We ran DFT-HSE06 on Gd2O5 (space group C2/m) and found that its theoretical band gap is 2.36 eV. We ran DFT-HSE06 on VS (space group P1) and found that its theoretical band gap is 1.10 eV. We ran DFT-r2SCAN on KNbSi3O9 (space group P-6c2) and found that its theoretical band gap is 4.02 eV. We ran DFT-HSE06 on delafossite CuGaO2 (space group R-3m) and found that its theoretical band gap is 2.45 eV. As measured, it has a band gap of 2.55 eV (powder, optical absorption). When CdBeSe2 (space group Pna2_1) is calculated with DFT-HSE06, the theoretical band gap is 2.82 eV. We ran DFT-HSE06 on Ca3AlV12O32 (space group P1) and found that its theoretical band gap is 1.83 eV. We ran DFT-HSE06 on Ga2Te3 (space group P42/n) and found that its theoretical band gap is 1.38 eV. In experiments on Ga2Te3 (sphalerite type, F-43m), the band gap is 1.1 eV. We ran DFT-HSE06 on Ga2GeSe2 (space group P3m1) and found that its theoretical band gap is 1.15 eV. We ran r²SCAN+rVV10 on Sc2Zr5S13 (space group P-1) and found that its theoretical band gap is 0.98 eV. We ran r²SCAN+rVV10 on CsCuSe2 (space group Cmcm) and found that its theoretical band gap is 0.93 eV. When Dy7As3Se6 (space group P-31m) is calculated with DFT-HSE06 (remark: 4f levels left out), the theoretical band gap is 0.83 eV. We ran DFT-HSE06 on Hf3Ni4Sb4 (space group I-42m) and found that its theoretical band gap is 0.85 eV. We ran DFT-r2SCAN on ScMoGe (space group P-62m) and found that its theoretical band gap is 0.00 eV. When Ag2CdGeS4 (space group Pc) is calculated with r²SCAN+rVV10, the theoretical band gap is 1.32 eV. When Ag2CdGeS4 (orthorhombic) is measured, the band gap is 2.32 eV. We ran DFT-HSE06 on ordered Mg0.5Cd0.5S (space group I-42d) and found that its theoretical band gap is 3.25 eV. When Ca2Al2Ge2Te (space group P63/mmc) is calculated with DFT-r2SCAN, the theoretical band gap is 0.10 eV. We ran DD-r²SCANH with spin-orbit coupling on BaCu2O4 (space group I4_1/a) and found that its theoretical band gap is 2.08 eV. When Zn2Be2Se3S (space group Pmn2_1) is calculated with DFT-HSE06, the theoretical band gap is 3.69 eV. We ran DFT-HSE06 on ordered Mg0.5Cd0.5Te (space group P-3m1) and found that its theoretical band gap is 0.59 eV. We ran DFT-r2SCAN on Ce2TaC2 (space group Immm) and found that its theoretical band gap is 0.00 eV. We ran DFT-r2SCAN on AgAuAl2O4 (space group P-6m2) and found that its theoretical band gap is 0.74 eV. We ran DFT-HSE06 on Pb12Ti11TcO35F (space group Fmm2) and found that its theoretical band gap is 2.73 eV. When SrLaHfTaO7 (space group Imma) is calculated with DFT-HSE06, the theoretical band gap is 5.18 eV. When Ca2GdTaO6 double perovskite is calculated with DFT-HSE06, the theoretical band gap is 5.44 eV. When Co2Ni5Ga4Sb4 (space group C2/m) is calculated with DFT-HSE06, the theoretical band gap is 0.00 eV. We ran DFT-HSE06 on GdY6ScSi8O28 (space group P1) and found that its theoretical band gap is 6.78 eV. When BaSrOCl2 (space group C2/m) is calculated with DFT-r2SCAN, the theoretical band gap is 4.04 eV. We ran DFT-r2SCAN on Mn4Al7 (space group I4/mmm) and found that its theoretical band gap is 0.00 eV. When RuMo2Te4 (space group P-1) is calculated with DFT-HSE06, the theoretical band gap is 0.39 eV. When MgBeAl4Si2N8 (space group Pm) is calculated with DFT-HSE06, the theoretical band gap is 6.00 eV. When Ca(BF4)2 (space group Pnma) is calculated with DFT-HSE06, the theoretical band gap is 10.61 eV. When Nb2BN (space group Cmcm) is calculated with DFT-r2SCAN, the theoretical band gap is 0.00 eV.